DFT-PBEsol predicts that In<sub>4</sub>AlN<sub>3</sub>As<sub>2</sub> (Cm) (under uniaxial strain of -2% in the [010] direction) has a density of states within about 0.2 eV of the Fermi level of 0.107 states/eV per atom, an energy relative to the unstrained cell of 2.016 meV/atom and a uniaxial stress, positive in tension of -1.747 GPa.

LDA (VWN) gives Cd<sub>4</sub>AgAl<sub>3</sub> (P4/mmm) a density of states within about 0.2 eV of the Fermi level of 0.373 states/eV per atom.

DFT (r2SCAN) predicts that Ca4Pd2Au (R-3m) has a density of states within about 0.2 eV of the Fermi level of 0.410 states/eV per atom.

DFT-PBEsol predicts that Ba<sub>2</sub>WCuO<sub>6</sub> (I4/mmm) ((001) plane strained biaxially by +2%, remaining dimensions unchanged) has a density of states within about 0.2 eV of the Fermi level of 0.200 states/eV per atom, a spin polarisation near the Fermi level of -44.17 %, a largest spin moment on one atom of 0.568 μB, an energy relative to the unstrained cell of 10.21 meV/atom and a mean in-plane stress, positive in tension of 6.016 GPa.

hybrid DFT (HSE06) predicts that InGaAsSb (Pmmn) (using the InAlAsSb cell parameters) (remark: doubtful) has a density of states within about 0.2 eV of the Fermi level of 0.301 states/eV per atom.

vdW-DF-C09 predicts that FeTi<sub>2</sub>Te<sub>4</sub> (C2/m) has a density of states within about 0.2 eV of the Fermi level of 0.765 states/eV per atom.

DFT-PBEsol predicts that Cr<sub>5</sub>Al<sub>2</sub>CN<sub>2</sub> (R-3m) (remark: not the ground state) has a density of states within about 0.2 eV of the Fermi level of 0.789 states/eV per atom, a spin polarisation near the Fermi level of 23.07 % and a largest spin moment on one atom of 1.929 μB.

r2SCAN-L predicts that NbRu<sub>2</sub>In (Fm-3m) has a density of states within about 0.2 eV of the Fermi level of 0.105 states/eV per atom.

rVV10 gives Mg<sub>3</sub>Zr<sub>4</sub>Al (P4/mmm) a density of states within about 0.2 eV of the Fermi level of 0.782 states/eV per atom.

PBEsol+SOC gives LiUFe<sub>4</sub>Sb<sub>4</sub> (Cmmm) a density of states within about 0.2 eV of the Fermi level of 0.885 states/eV per atom, a largest spin moment on one atom of 2.277 μB and a largest orbital moment on one atom, in size of 2.237 μB.

DFT-PBEsol gives Ni<sub>2</sub>CuSn<sub>4</sub> (R-3m) a density of states within about 0.2 eV of the Fermi level of 0.352 states/eV per atom.

r2SCAN+D3(BJ) gives SnTiS<sub>2</sub>Se<sub>2</sub> (P-1) a density of states within about 0.2 eV of the Fermi level of 0.202 states/eV per atom.

DFT (r2SCAN) predicts that Pt<sub>2</sub>AgCu<sub>2</sub> (I4mm) has a density of states within about 0.2 eV of the Fermi level of 0.631 states/eV per atom.

DFT (LDA) predicts that AlB2-type chromium diboride has a density of states within about 0.2 eV of the Fermi level of 0.824 states/eV per atom, a mean Fermi velocity of 2.958 10⁵ m/s and a largest spin moment on one atom of 0.000 μB. In the lab, CrB2 (P6/mmm) shows an ordered moment of 0.5 μB (for Cr, in a cycloidal order, by neutron scattering, on a very thin sample).

hybrid DFT (HSE06) predicts that Mg<sub>7</sub>Ga (P-6m2) (using the Mg<sub>7</sub>Sn cell parameters) (remark: doubtful) has a density of states within about 0.2 eV of the Fermi level of 0.309 states/eV per atom.

DFT (r2SCAN) gives Mo5Pd (P4/mmm) (on the lattice of Ta5Pd) a density of states within about 0.2 eV of the Fermi level of 1.151 states/eV per atom.

AM05+U gives MgYIr<sub>4</sub> (F-43m) a density of states within about 0.2 eV of the Fermi level of 0.919 states/eV per atom.

DFT (r2SCAN) predicts that TiIr5 (F-43m) has a density of states within about 0.2 eV of the Fermi level of 1.344 states/eV per atom.

hybrid DFT (HSE06) gives Cu<sub>5</sub>Zn<sub>4</sub>In (P4/mmm) a density of states within about 0.2 eV of the Fermi level of 0.194 states/eV per atom.

hybrid DFT (HSE06) gives HfTaNbWC4 (Cm) a density of states within about 0.2 eV of the Fermi level of 0.242 states/eV per atom.

HISS gives CoAuSn<sub>6</sub> (R-3) a density of states within about 0.2 eV of the Fermi level of 0.380 states/eV per atom.

DFT-PBEsol gives NiRhPdGa (F-43m) (under biaxial strain of -1% in the (001) plane) a density of states within about 0.2 eV of the Fermi level of 1.145 states/eV per atom, a mean Fermi velocity of 1.707 10⁵ m/s, a spin polarisation near the Fermi level of -61.05 %, a largest spin moment on one atom of 0.539 μB, a magnetocrystalline anisotropy (positive for an easy axis) of 0.007 meV/atom and a magnetocrystalline anisotropy per volume (positive for an easy axis) of 0.088 MJ/m³.

DFT-PBEsol gives NbCo<sub>4</sub>Ti<sub>5</sub> (P4/mmm) (using the NbCo<sub>4</sub>Al<sub>5</sub> cell parameters) a density of states within about 0.2 eV of the Fermi level of 1.078 states/eV per atom, a spin polarisation near the Fermi level of 1.85 % and a largest spin moment on one atom of 0.482 μB.

DFT (LDA) gives Pt6AgAu (P4/mmm) a density of states within about 0.2 eV of the Fermi level of 0.908 states/eV per atom.

DFT-PBEsol gives Ni<sub>6</sub>InSb (P4/mmm) a density of states within about 0.2 eV of the Fermi level of 0.703 states/eV per atom.

DFT (r2SCAN) gives VHg (P2<sub>1</sub>/m) a density of states within about 0.2 eV of the Fermi level of 0.816 states/eV per atom and a mean Fermi velocity of 3.556 10⁵ m/s.

vdW-DF3-opt2 gives MgTaRuAu (F-43m) (using the MgTaRuIr cell parameters) a density of states within about 0.2 eV of the Fermi level of 0.763 states/eV per atom and a mean Fermi velocity of 3.766 10⁵ m/s.

DFT (r2SCAN) predicts that MgCu<sub>2</sub>Zn<sub>6</sub> (C2/m) has a density of states within about 0.2 eV of the Fermi level of 0.220 states/eV per atom.

WC gives Co<sub>2</sub>PtNi<sub>3</sub> (P3m1) (under biaxial strain of -3.6% in the (0001) plane) a density of states within about 0.2 eV of the Fermi level of 1.135 states/eV per atom, a spin polarisation near the Fermi level of -69.04 %, a largest spin moment on one atom of 1.742 μB, an energy relative to the unstrained cell of 53.03 meV/atom and a mean in-plane stress, positive in tension of -21.95 GPa.

sX-LDA predicts that MoSi2-type Au<sub>2</sub>Al has a density of states within about 0.2 eV of the Fermi level of 0.216 states/eV per atom and a mean Fermi velocity of 13.12 10⁵ m/s.

DFT-PBEsol predicts that ScTiNi (P-62m) has a density of states within about 0.2 eV of the Fermi level of 0.738 states/eV per atom.

BLYP predicts that CoRh<sub>4</sub> (I4/m) (using the IrRh<sub>4</sub> cell parameters) has a density of states within about 0.2 eV of the Fermi level of 1.685 states/eV per atom, a spin polarisation near the Fermi level of -5.17 % and a largest spin moment on one atom of 1.946 μB.